Calculated properties

Task: estimate the optB88-vdW result for tetragonal TiAl3 intermetallic in I4/mmm (on the lattice of HfAl3).
Answer: calculated band gap 0.0 eV
Experimentally, unstrained TiAl3 (phase not stated) has a band gap of 0 eV (metallic, no gap).

Q: What does RPBE give for orthorhombic GeSiC in Imm2 (+1% biaxial strain in the (001) plane)?
A: The density of states within about 0.2 eV of the Fermi level is 0.050 states/eV per atom.

Q: What does PBE give for trigonal In3Ga2SbN6 in P3m1 (on the lattice of In3Ga2AlN6)?
A: The density of states within about 0.4 eV of the Fermi level is 0.170 states/eV per atom.

Q: What does PBEsol give for monoclinic lithium palladium iron oxide (LiPd2FeO4) in C2/m?
A: The energy of formation is -1.1 eV per atom.

Q: What does GW (G0W0@PBEsol) give for trigonal ordered MoSe0.5Te1.5 in P3m1 (+1.2% biaxial strain in the (0001) plane)?
A: The calculated band gap is 0.8 eV.

Task: estimate the PBEsol result for monoclinic gallium aluminum sulfide (GaAlS3) in Cc (+0.75% biaxial strain in the (001) plane).
Answer: hole mass (harmonic mean over directions) 1.248 m_e, energy relative to the unstrained cell 0.362 meV/atom and mean in-plane stress, positive in tension 0.476 GPa

Task: estimate the HSE06+D3(BJ) result for trigonal ordered CdS0.5Te0.5 in P3m1.
Answer: calculated band gap 1.0 eV

Task: estimate the PBE+D3(BJ) result for beta-GaTe.
Answer: shear modulus (Hill average) 17.36 GPa, Young's modulus (Hill average) 42.92 GPa, elastic constant C11 72.88 GPa, elastic constant C12 19.91 GPa, elastic constant C13 10.16 GPa and elastic constant C33 35.72 GPa

Task: estimate the LDA result for Rh2Co3Al5 in P-6m2.
Answer: density of states within about 0.2 eV of the Fermi level 0.920 states/eV per atom, spin polarisation near the Fermi level -12.59 % and largest spin moment on one atom 1.852 μB

Task: estimate the rigid-ion Morse (force field) result for MgZnO2 in P3m1 (+3% uniaxial strain along [0001]).
Answer: volume 12 Å³ per atom

Task: estimate the PBE result for GeZrTi2O8 in I-4m2.
Answer: density 4.459 g/cm³, mean distance to the nearest neighbour 1.844 Å, lattice constant a 6.547 Å, lattice constant c 6.735 Å and mean distance from the Ge site to its 8 nearest neighbours 2.237 Å

Q: What does PBE give for marcasite-type RuAs2 in Pnnm (-1.5% uniaxial strain along [010])?
A: The volume is 17 Å³ per atom.
Experiment gives unstrained RuAs2 (Pnnm) a volume of 16.61 Å³/atom (diffraction).